First-principles data

K₃BP₂ [No. 15] by r²SCAN+rVV10 → volume 28 Å³/atom; vs expt.: volume = 29.20 Å³/atom (diffraction)
C₉H₆Cu₃O₉ [No. 11] by r²SCAN+rVV10 → shear modulus 21.8 GPa, Young's modulus 55.3 GPa, Poisson ratio 0.27, density 2.80 g/cm³, hydrostatic bulk modulus 27.4 GPa, universal anisotropy index 12